Calculated properties

* Ba4Zr3O10 (I4/mmm, No. 139): QSGW with the vertex band gap by QSGW with the vertex 6.22 eV, least direct gap by QSGW with the vertex 6.52 eV
* orthorhombic Ca2Si: QSGW with the vertex band gap by QSGW with the vertex 0.65 eV, least direct gap by QSGW with the vertex 0.65 eV [measured: band gap = 0.9 eV (298 K, from conductivity slope or optical absorption edge, not stated which), band gap = 0.9 eV (298 K)]
* In2TiO5 (Pnma, No. 62): QSGW with the vertex band gap by QSGW with the vertex 4.97 eV, least direct gap by QSGW with the vertex 5.00 eV
* TiGe2O6 (P42/mnm, No. 136): QSGW with the vertex band gap by QSGW with the vertex 4.43 eV, least direct gap by QSGW with the vertex 4.43 eV
* CdInSbTe (R3m): QSGW with the vertex band gap by QSGW with the vertex 1.01 eV, least direct gap by QSGW with the vertex 1.01 eV
* Sr2CdAs2 (Cmc21): QSGW with the vertex band gap by QSGW with the vertex 1.46 eV, least direct gap by QSGW with the vertex 1.46 eV
* AgAlTe2 (I-42d, No. 122): QSGW with the vertex band gap by QSGW with the vertex 2.64 eV, least direct gap by QSGW with the vertex 2.64 eV [measured: band gap = 2.27 eV (chalcopyrite, direct)]
* MgHgSe2 (Pmn21): QSGW with the vertex band gap by QSGW with the vertex 1.79 eV, least direct gap by QSGW with the vertex 1.83 eV
* In3GaSb4 (P-43m, No. 215): QSGW with the vertex band gap by QSGW with the vertex 0.40 eV, least direct gap by QSGW with the vertex 0.40 eV
* Ba3Sc2O5Br2 (I4/mmm, No. 139): QSGW with the vertex band gap by QSGW with the vertex 6.92 eV, least direct gap by QSGW with the vertex 7.16 eV
* Y4SeS5 (C2/m, No. 12): QSGW with the vertex band gap by QSGW with the vertex 2.12 eV, least direct gap by QSGW with the vertex 2.12 eV
* tetragonal TlSe: QSGW with the vertex band gap by QSGW with the vertex 0.76 eV, least direct gap by QSGW with the vertex 1.46 eV [measured: band gap = 0.73 eV (tetragonal, single crystal, indirect, optical absorption), smallest direct gap = 0.99 eV (in the basal plane, polarised optical measurement)]
* RbKSn2O3 (R-3m, No. 166): QSGW with the vertex band gap by QSGW with the vertex 3.03 eV, least direct gap by QSGW with the vertex 3.03 eV
* HgZnS2 (R3m): QSGW with the vertex band gap by QSGW with the vertex 1.73 eV, least direct gap by QSGW with the vertex 1.73 eV
* Mg2CdSe3 (Cc, No. 9): QSGW with the vertex band gap by QSGW with the vertex 3.79 eV, least direct gap by QSGW with the vertex 3.79 eV
* tetradymite Bi2Te2S: QSGW with the vertex band gap by QSGW with the vertex 0.93 eV, least direct gap by QSGW with the vertex 0.93 eV [measured: band gap = 0.22 eV (polycrystal, from the Seebeck coefficient against temperature)]
* zircon-type YAsO4: QSGW with the vertex band gap by QSGW with the vertex 7.91 eV, least direct gap by QSGW with the vertex 7.91 eV
* ZnSc2O4 (C2/m, No. 12): QSGW with the vertex band gap by QSGW with the vertex 6.20 eV, least direct gap by QSGW with the vertex 6.20 eV
* ZnAl2Se4 (I-4): QSGW with the vertex band gap by QSGW with the vertex 4.10 eV, least direct gap by QSGW with the vertex 4.10 eV [measured: band gap = 3.52 eV (13 K, optical energy gap), band gap = 3.68 eV (single crystal, 10 K, direct, from A exciton series limit, E||c, excitonic reflection spectra)]
* Cs2NaBiCl6 (Fm-3m, No. 225): QSGW with the vertex band gap by QSGW with the vertex 6.38 eV, least direct gap by QSGW with the vertex 6.60 eV [measured: optical gap = 3.1 eV (powder, diffuse reflectance)]
* zinc-blende AlSb: QSGW with the vertex band gap by QSGW with the vertex 2.04 eV, least direct gap by QSGW with the vertex 2.44 eV [measured: band gap = 1.6 eV, smallest direct gap = 2.22 eV (300 K)]
* Ga2GeSe (I-42d, No. 122): QSGW with the vertex band gap by QSGW with the vertex 1.45 eV, least direct gap by QSGW with the vertex 1.45 eV
* InI (Cmcm): QSGW with the vertex band gap by QSGW with the vertex 2.02 eV, least direct gap by QSGW with the vertex 2.17 eV
* Al2GeTe (I-42d, No. 122): QSGW with the vertex band gap by QSGW with the vertex 1.92 eV, least direct gap by QSGW with the vertex 1.92 eV